[r²SCAN+DMFT at 600 K with a fixed double counting, paramagnetic] TaV5C3 in C2/m: paramagnet's gap by DMFT = 0.0 eV, mass enhancement by DMFT = 1.23, electronic heat capacity coefficient γ by DMFT, per formula unit = 16.1 mJ/(mol K²), largest instantaneous local moment along one axis by DMFT = 1.80 μB, paramagnet's largest lasting local moment along one axis by DMFT = 0.15 μB
[PBEsol+DMFT at 600 K with a fixed double counting, paramagnetic] Fe5B in P-6m2: paramagnet's gap by DMFT = 0.0 eV, mass enhancement by DMFT = 2.82, electronic heat capacity coefficient γ by DMFT, per formula unit = 67.9 mJ/(mol K²), largest instantaneous local moment along one axis by DMFT = 2.38 μB, paramagnet's largest lasting local moment along one axis by DMFT = 1.63 μB
[r²SCAN+DMFT at 600 K with a fixed double counting, paramagnetic] Ta2Al4C5 in R-3m: paramagnet's gap by DMFT = 0.0 eV, mass enhancement by DMFT = 1.03, electronic heat capacity coefficient γ by DMFT, per formula unit = 3.7 mJ/(mol K²), largest instantaneous local moment along one axis by DMFT = 1.60 μB, paramagnet's largest lasting local moment along one axis by DMFT = 0.03 μB
[PBEsol+DMFT at 600 K with no 4f levels on trivalent Ce, paramagnetic] Ce3CoGe3 in Imm2, double counting: following, bands: pbesol, kelvin: 600: paramagnet's gap by DMFT = 0.0 eV, mass enhancement by DMFT = 1.13, electronic heat capacity coefficient γ by DMFT, per formula unit = 13.6 mJ/(mol K²), paramagnet's largest lasting local moment along one axis by DMFT = 0.23 μB, largest instantaneous local moment along one axis by DMFT = 1.35 μB
[PBEsol+DMFT at 600 K with a fixed double counting, paramagnetic] YCoNi in Imma: paramagnet's gap by DMFT = 0.0 eV, mass enhancement by DMFT = 1.64, electronic heat capacity coefficient γ by DMFT, per formula unit = 15.3 mJ/(mol K²), largest instantaneous local moment along one axis by DMFT = 1.51 μB, paramagnet's largest lasting local moment along one axis by DMFT = 0.48 μB
[PBEsol+DMFT at 600 K with a fixed double counting, paramagnetic] CrSe2 in P-3m1: paramagnet's gap by DMFT = 0.0 eV, largest instantaneous local moment along one axis by DMFT = 3.11 μB, paramagnet's largest lasting local moment along one axis by DMFT = 2.76 μB [experimental value: CrSe2 (1H (trigonal prismatic) monolayer, P63/mmc): band gap 0.75 eV (monolayer, film, nanostructure, scanning tunneling spectroscopy)]
[PBEsol+DMFT at 600 K with a fixed double counting, paramagnetic] inverse Heusler Fe2CoSi: paramagnet's gap by DMFT = 0.0 eV, largest instantaneous local moment along one axis by DMFT = 2.67 μB, lasting local moment by DMFT = 2.43 μB
[r²SCAN+DMFT at 600 K with a fixed double counting, paramagnetic] Mn2Ga5 in P4/mbm: paramagnet's gap by DMFT = 0.0 eV, largest instantaneous local moment along one axis by DMFT = 2.78 μB, paramagnet's largest lasting local moment along one axis by DMFT = 2.20 μB
[PBEsol+DMFT at 600 K with a fixed double counting, paramagnetic] Sc5Ni2Sb in I4/mcm: paramagnet's gap by DMFT = 0.0 eV, mass enhancement by DMFT = 1.02, electronic heat capacity coefficient γ by DMFT, per formula unit = 20.2 mJ/(mol K²), largest instantaneous local moment along one axis by DMFT = 1.02 μB, paramagnet's largest lasting local moment along one axis by DMFT = 0.04 μB
[r²SCAN+DMFT at 600 K with J = 0.95 eV and a fixed double counting, paramagnetic] Mo3Mn3B4 in Amm2, j: 0.95, double counting: fixed, bands: r2scan, kelvin: 600: paramagnet's gap by DMFT = 0.0 eV, paramagnet's largest lasting local moment along one axis by DMFT = 2.23 μB, largest instantaneous local moment along one axis by DMFT = 2.80 μB
[r²SCAN+DMFT at 600 K with a fixed double counting, paramagnetic] Zr2Fe3Si in P63/mmc: paramagnet's gap by DMFT = 0.0 eV
[PBEsol+DMFT at 600 K with a fixed double counting, paramagnetic] ZrTiC in R3m, double counting: fixed, bands: pbesol, kelvin: 600: paramagnet's gap by DMFT = 0.0 eV, mass enhancement by DMFT = 1.10, electronic heat capacity coefficient γ by DMFT, per formula unit = 4.3 mJ/(mol K²), paramagnet's largest lasting local moment along one axis by DMFT = 0.10 μB, largest instantaneous local moment along one axis by DMFT = 1.55 μB
[r²SCAN+DMFT at 600 K with a fixed double counting, paramagnetic] ZrTi2O in Cmmm: paramagnet's gap by DMFT = 0.0 eV, mass enhancement by DMFT = 1.11, electronic heat capacity coefficient γ by DMFT, per formula unit = 6.6 mJ/(mol K²), instantaneous local moment by DMFT = 1.56 μB, lasting local moment by DMFT = 0.09 μB
[PBEsol+DMFT at 600 K with a fixed double counting, paramagnetic] FeCo3Al2 in P4/mmm: paramagnet's gap by DMFT = 0.0 eV, largest instantaneous local moment along one axis by DMFT = 2.77 μB, paramagnet's largest lasting local moment along one axis by DMFT = 2.55 μB
[r²SCAN+DMFT at 600 K with a fixed double counting, paramagnetic] Sr3Ni4In4 in I-43m: paramagnet's gap by DMFT = 0.0 eV, mass enhancement by DMFT = 1.21, electronic heat capacity coefficient γ by DMFT, per formula unit = 15.5 mJ/(mol K²), largest instantaneous local moment along one axis by DMFT = 0.98 μB, paramagnet's largest lasting local moment along one axis by DMFT = 0.06 μB
[r²SCAN+DMFT at 600 K with no U on the anions, paramagnetic] holmium nickelate (HoNiO3) in Pnma, double counting: following, bands: r2scan, kelvin: 600 (remark: 4f levels left out; 4f moments left out): paramagnet's gap by DMFT = 0.0 eV, paramagnet's largest lasting local moment along one axis by DMFT = 0.53 μB, largest instantaneous local moment along one axis by DMFT = 1.32 μB